Formula  Symmetry  Case  Method  Remark  Calculated VBM–CBM gap [eV]  experiment
NbWV2S8  P-6m2  in the ferromagnetic phase  rSCAN  -  0.00  -
CuCl2  Fm-3m  -  DFT-LDA  -  0.00  -
Ag2CdSiSe4  Aem2  -  GGA-PBE  -  0.43  -
Si2N2O  Cmc21  +2% uniaxial strain along [100], other dimensions held  GW (G0W0@PBE)  -  6.75  -
Rb5AgTe3  P-62m  P = 1 GPa  GGA-PBEsol  -  1.13  -
TiNb2MoCo8  P-4m2  under biaxial strain of +2% in the (100) plane  GGA-PBE  -  0.00  -
SrCaMg4Sb4  P2/m  -  GGA-PBEsol  doubtful  0.73  -
Fe6GaSn  P-6m2  ferromagnetic (0001) planes stacked antiferromagnetically  r2SCAN meta-GGA  -  0.00  -
zinc-blende InAs  F-43m  -  HSE03  -  0.00  band gap 0.36 eV
MgZnO2  P3m1  -  GW (G0W0@PBE)  -  3.50  MgZnO2 (alloy, P63mc): band gap 4.5 eV (film)
ScInN2  R-3m  -  GW (G0W0@PBE)  -  2.64  -
GeSb2SeTe3  -  2D slab  optB88-vdW  -  0.62  -
Ba2PbSn3O9  P4/mmm  -  r2SCAN meta-GGA  -  1.37  -
InB7N8  Imm2  -  DFT-LDA  -  0.36  -
MgCd2ZnO4  Pm  uniaxial strain ε = +1% along [001]  HSE06@PBE  -  2.00  -
HfSnO4  Cmmm  +3% biaxial strain in the (001) plane  DFT-LDA  -  2.02  -
CrFeCoSi  F-43m  P = 10 GPa  DFT-LDA  -  0.00  -
TiNi  P4/mmm  -  GGA-PBEsol  -  0.00  TiNi (austenite, Pm-3m): band gap 0 eV (metallic, no gap)
TaNbC2  P-6  at 2 GPa  GGA-PBE  -  0.00  -
Bi2InGaO6  P-6m2  on the lattice of Lu2InGaO6  HSE06@PBE  -  2.16  -
rock-salt LiCl  Fm-3m  -2% biaxial strain in the (001) plane  GW (G0W0@LDA)  -  9.27  unstrained LiCl (NaCl structure, Fm-3m): band gap 9.3 eV
LaLuO3  P3m1  -  HSE06@PBE  -  6.04  LaLuO3 (perovskite, Pnma): optical gap 5.6 eV
WCrSe4  P-6m2  -  rev-vdW-DF2  -  0.32  -
CdTeMoO6  P-421m  -1.2% biaxial strain in the (001) plane  HSE06@PBE  -  4.47  unstrained CdTeMoO6 (tetragonal, P-421m): band gap 3.59 eV